Computed values

formula & symmetry & system & theory & remark & maximum zone-center phonon frequency (no LO-TO splitting) [cm^-1] & expt. \\
\hline
NaGe3 & Pm-3m & - & r2SCAN meta-GGA & without LO-TO splitting & 229 & - \\
AlB2-type niobium diboride & No. 191 & - & DFT (PBEsol) & without LO-TO splitting & 806 & - \\
Cd2HgSe3 & No. 119 & - & PET-OMAD-S (machine-learned potential) & without LO-TO splitting & 181 & - \\
L12 TiPd3 & No. 221 & - & rev-vdW-DF2 & without LO-TO splitting & 218 & - \\
CoB & Pm-3m & - & DFT (PBEsol) & without LO-TO splitting & 370 & - \\
vacancy-ordered double perovskite cesium hexachlorostannate & - & at 3 GPa & DFT (PBEsol) & without LO-TO splitting & 309 & Cs2SnCl6 (vacancy-ordered double perovskite, Fm-3m) at ambient pressure: highest zone-centre phonon 308 cm⁻¹ (powder, Raman spectroscopy) \\
Ta2B (ditantalum boride) & No. 164 & - & DFT (PBE) & without LO-TO splitting & 636 & - \\
half-Heusler MgAuSn & - & - & PET-OMAD-S (machine-learned potential) & without LO-TO splitting & 212 & - \\
InGa2P2As & No. 156 & - & PET-OMat-S (machine-learned potential) & without LO-TO splitting & 346 & - \\
cubic zirconium monoboride & - & - & MACE-MPA-0 (machine-learned potential) & without LO-TO splitting & 230 & - \\
MgGeN2 & P3m1 & - & PBE+D3 & without LO-TO splitting & 808 & - \\
TaNbC2 & No. 164 & - & MACE-MPA-0 (machine-learned potential) & without LO-TO splitting & 585 & - \\